First-principles data

Experiment gives AlNbNi2 (Fm-3m) a = 5.97 Å. At the HSE06+D3 level, L21 AlNbNi$_{2}$ shows a cell parameter a of 5.854 Å.